Computed values

We ran r2SCAN meta-GGA on In3AlNSb3 (Amm2) (+3% shear strain between [010] and [001]) and found that its DOS near E_F (about ±0.2 eV) is 0.207 states/eV per atom, its elastic strain energy is 1.991 meV atom⁻¹ and its shear stress τ is 0.776 GPa.
We ran r2SCAN meta-GGA on scheelite calcium tungstate (uniaxially strained by +3% along [001], zero transverse strain) and found that its elastic strain energy is 4.546 meV atom⁻¹ and its uniaxial stress σ (positive in tension) is 3.586 GPa.
We ran DFT (PBEsol) on Rb2InSbTe4 (P2/m) (remark: doubtful) and found that its static k value is 27.4.
When cubic MgZrIrNi (F-43m) is calculated with r2SCAN+SOC, the calculated bandgap energy is 0.00 eV.
When orthorhombic CuIrSiS4 (Imma) is calculated with DFT (PBEsol), the Hill-averaged shear modulus G_H is 65.08 GPa, the isotropic Young's modulus in the Voigt–Reuss–Hill (VRH) scheme is 165.7 GPa, the Poisson's ratio (Hill) is 0.273, the longitudinal acoustic velocity (polycrystalline average) is 5.896 km s⁻¹ and the polycrystalline transverse sound velocity is 3.293 km s⁻¹.
We ran DFT-LDA on black P (Cmce) (-0.75% uniaxial strain along [100]) (remark: without LO-TO splitting) and found that its highest optical phonon frequency at Γ is 470 1/cm. In experiments on unstrained P (orthorhombic A17 black phosphorus, Cmce), the highest zone-centre phonon is 467 cm⁻¹ (Raman).
We ran DFT (PBEsol) on monoclinic Cs4Pt2S2TeSe (Cm) and found that its formation energy per atom is -0.89 eV atom⁻¹.
We ran r2SCAN meta-GGA on cubic MgPd2Cu (Fm-3m) and found that its volume per atom is 14.2 Å^3/atom.
When tetragonal LaZnSi (P4/nmm) is calculated with HSE06 hybrid DFT, the DOS near E_F (about ±0.2 eV) is 0.715 states/eV per atom, the Hill-averaged shear modulus G_H is 20.59 GPa, the isotropic Young's modulus in the Voigt–Reuss–Hill (VRH) scheme is 54.63 GPa, the elastic constant C11 is 72.33 GPa, the elastic constant C12 is 34.57 GPa and the elastic constant C13 is 41.83 GPa.
We ran r2SCAN meta-GGA on orthorhombic Ca2PdPtN2 (Pmmm) and found that its DOS near E_F (about ±0.2 eV) is 0.382 states/eV per atom, its Drude plasma energy ħω_p averaged over directions is 4.634 eV and its (ρλ)_avg over directions is 14.75 10⁻¹⁶ Ω m².
We ran BEEF-vdW on tetragonal LiIn2AsTe2 (I-4m2) and found that its volume per atom is 32.8 Å^3/atom.
When tetragonal Zn4SnS5 (I4/mmm) is calculated with HSEsol, the volume per atom is 17.4 Å^3/atom.
We ran r2SCAN meta-GGA on triclinic Mn3HgTe4 (P1) (-3% [010] uniaxial strain) and found that its lattice parameter a is 4.545 angstrom, its b lattice parameter is 7.175 angstrom, its c-axis lattice parameter is 7.862 angstrom, its mass density is 5.673 g/cm³, its average distance from each atom to its closest neighbor is 2.729 angstrom and its shortest center-to-vertex distance in the Hg coordination polyhedron is 2.824 angstrom.
When K4OBrI (I4mm) is calculated with DD-RSH-CAM, the calculated bandgap energy is 4.45 eV.
When BaSrHf2O6 (R3) (at 2.5 GPa) is calculated with DFT (PBEsol), the volume per atom is 14.8 Å^3/atom.
We ran TASK on orthorhombic InAsS3 (Cmc21) and found that its calculated bandgap energy is 1.47 eV.